Computed values

compound, space group, system, functional, remark, volume [Å³/atom], experiment
ordered In0.5Ga0.5N, "P3m1, no. 156", -, PW91, -, 14.2, -
O6Pb2SnTi, "Pmm2, no. 25", +1% uniaxial deformation along [100], DFT (PBE), -, 13.8, -
Hf2NbO8V, "I-4, no. 82", -, DFT (PBEsol), -, 10.6, -
Ni3PbS2Sn, "R-3m, no. 166", biaxially strained by +2% in the (0001) plane, DFT (PBE), -, 18.0, -
C2Nb2Sr, "P2/m, no. 10", biaxially strained by -3% in the (001) plane, DFT (PBEsol), -, 16.4, -
NaInCl4, R-3m, at 4.5 GPa, DFT (PBEsol), -, 21.3, -
AlPt3, "Pm-3m, no. 221", biaxially strained by +1.6% in the (001) plane, r2SCAN meta-GGA, -, 14.9, -
MoSSe, "P-6m2, no. 187", -, SevenNet-l3i5+D3(BJ) (machine-learned potential), -, 18.5, -
WTiO4, P2/c, -, MACE-MPA-0 (machine-learned potential), doubtful: it relaxed to a cell whose proportions differ from the given one's by over 8%, 11.4, -
MgS4SeZn4, "R3m, no. 160", -, PET-MAD-S 1.6 (machine-learned potential), -, 20.8, -
Cs2MnS2, "Ibam, no. 72", -, DFT-LDA, -, 30.0, volume 33.54 Å³/atom (diffraction)
CCrTi, "R3m, no. 160", -, DFT (PBEsol), -, 11.1, -